At the LDA level, cubic barium difluoride (space group Fm-3m) shows a mh* (harmonic average over directions) of 3.135 mₑ.
Experimentally, unstrained SiC (3C, F-43m) has a hole mass of 0.45 m_e. At the WC level, 3C-carborundum (space group F-43m) (uniaxially strained by +2.4% along [110], zero transverse strain) shows a mh* (harmonic average over directions) of 0.489 mₑ.
According to GGA-PBE, beta-cristobalite SiO2 (space group I-42d) (+2% uniaxial strain along [001]) has a mh* (harmonic average over directions) of 3.335 mₑ.
Experimentally, Si (phase not stated) at ambient pressure has a hole mass of 0.16 m_e (smallest effective mass). According to revPBE, 2H-elemental silicon (at 4 GPa) has a mh* (harmonic average over directions) of 0.269 mₑ.
At the GGA-PBEsol level, YAlNAs (space group P3m1) shows a mh* (harmonic average over directions) of 0.302 mₑ.
In experiments on unstrained GaAs (F-43m), the hole mass is 0.45 m_e (valence band mass). At the r2SCAN+rVV10 level, zinc-blende GaAs (space group F-43m) (-4.5% biaxial strain in the (111) plane, other dimensions held) shows a mh* (harmonic average over directions) of 0.162 mₑ, a ΔE vs. the undeformed cell of 61.63 meV/atom and a mean in-plane stress σ∥ (positive = tensile) of -10.71 GPa.
According to PBE+D3, zinc blende aluminium arsenide (at 6 GPa) has a mh* (harmonic average over directions) of 0.262 mₑ.
At the r²SCAN level, oldhamite (calcium sulphide) (at 3 GPa) shows a mh* (harmonic average over directions) of 0.493 mₑ.
As measured, KCl (Fm-3m) at ambient pressure has a Young's modulus of 24 GPa (298 K, forged single crystal) and a C12 of 6.6 GPa (single crystal, 300 K). As measured, KCl (rock-salt, Fm-3m) at ambient pressure has a C11 of 39.8 GPa (single crystal, 293 K). As measured, KCl (rocksalt, Fm-3m) at ambient pressure has a shear modulus of 10.5 GPa. According to GGA-PBEsol, rock salt muriate of potash (space group Fm-3m) (at 4 GPa) has a mh* (harmonic average over directions) of 1.290 mₑ, an isotropic shear modulus μ (Hill approximation) of 12.46 GPa, a VRH-averaged elastic modulus E of 33.59 GPa, a single-crystal elastic constant C11 of 89.82 GPa and a single-crystal elastic constant C12 of 10.54 GPa.
According to LDA, NaGaTe2 (space group I-42d) has a mh* (harmonic average over directions) of 0.340 mₑ.
According to rSCAN, GaBP2 (space group P-4m2) has a mh* (harmonic average over directions) of 0.244 mₑ.
As measured, unstrained GaP (F-43m) has a hole mass of 0.5 m_e (mean value). At the GGA-PBEsol level, zinc blende gallium(III) phosphide (space group F-43m) ((001) plane strained biaxially by +2.4%, remaining dimensions unchanged) shows a mh* (harmonic average over directions) of 0.180 mₑ, a ΔE vs. the undeformed cell of 12.98 meV/atom and a mean in-plane stress σ∥ (positive = tensile) of 4.181 GPa.
At the GGA-PBEsol level, CdPbF4 (space group P4/mmm) shows a mh* (harmonic average over directions) of 2.265 mₑ, an isotropic shear modulus μ (Hill approximation) of 24.87 GPa, a VRH-averaged elastic modulus E of 68.43 GPa, a highest zone-center phonon frequency of the computed cell of 368.2 cm^-1, a VRH Poisson's ratio of 0.376 and a longitudinal wave velocity of the polycrystalline aggregate of 4.126 km s⁻¹.
At the r²SCAN level, Al2BP3 (space group I-4m2) (uniaxially strained by +1% along [100], zero transverse strain) shows a mh* (harmonic average over directions) of 0.346 mₑ.
At the LAK level, BaAuSF (space group P4/nmm) shows a mh* (harmonic average over directions) of 1.003 mₑ.
When ZnS (phase not stated) is measured, the hole mass is 0.57 m_e (weighted average). According to PBE+D3, 4H-zinc(II) sulfide has a mh* (harmonic average over directions) of 0.400 mₑ.
At the GGA-PBEsol level, Li4Cl3F (space group Pm-3m) shows a mh* (harmonic average over directions) of 1.520 mₑ.
At the GLLB-SC level, GeC (space group R-3m) (+2.4% uniaxial strain along [0001], other dimensions held) shows a mh* (harmonic average over directions) of 0.278 mₑ.
According to LDA, MgZnO2 (space group P3m1) (uniaxial [0001] strain of +4.5%) (remark: doubtful) has a mh* (harmonic average over directions) of 0.755 mₑ.
Experimentally, unstrained ZnO (wurtzite, P63mc) has a hole mass of 0.59 m_e (single value). According to PBE+D3(BJ), zincite (zinc(II) oxide) ((0001) plane strained biaxially by +3.6%, remaining dimensions unchanged) has a mh* (harmonic average over directions) of 0.444 mₑ, a ΔE vs. the undeformed cell of 28.79 meV/atom and a mean in-plane stress σ∥ (positive = tensile) of 9.881 GPa.
According to PBE+D3(BJ)+SOC, cubic caesium calcium bromide has a mh* (harmonic average over directions) of 1.320 mₑ.
At the r²SCAN level, alpha-lithium metaaluminate (-0.8% equibiaxial strain in (11-20)) (remark: doubtful) shows a mh* (harmonic average over directions) of 1.654 mₑ.
At the rev-vdW-DF2 level, ScAgSe2 (space group P-3m1) (+1.5% equibiaxial strain in (0001)) shows a mh* (harmonic average over directions) of 0.266 mₑ, a ΔE vs. the undeformed cell of 3.297 meV/atom and a mean in-plane stress σ∥ (positive = tensile) of 1.595 GPa.
According to GGA-PBEsol, CaWO4 (space group I41/amd) (remark: doubtful) has a mh* (harmonic average over directions) of 6.332 mₑ.